Simulation summary

r2SCAN+rVV10 run on Cs2PdF4 [P42/mnm, tetragonal] finished: volume = 23.2 Å³ per atom
DFT (r2SCAN) run on LiNbO3-type ZnTiO3 [R3c] finished: volume = 10.3 Å³ per atom
DFT (r2SCAN) run on vanadium(V) oxide (V2O5) [I213, cubic] finished: volume = 29.0 Å³ per atom; vs lab value: V2O5 (Pmmn): volume = 12.91 Å³/atom (diffraction)
r2SCAN+rVV10 run on CsRbO [Pnma, orthorhombic] finished: volume = 25.2 Å³ per atom
r2SCAN+U run on Cr5F13 [P21/m, monoclinic] finished: volume = 12.4 Å³ per atom
DFT-PBE run on IrSiSb [P213, cubic] finished: volume = 20.2 Å³ per atom
DFT (r2SCAN) run on FeRhIr [P4/mmm] finished: volume = 13.4 Å³ per atom
r2SCAN+rVV10 run on Rb2PtSe2 [Immm, orthorhombic] finished: volume = 28.7 Å³ per atom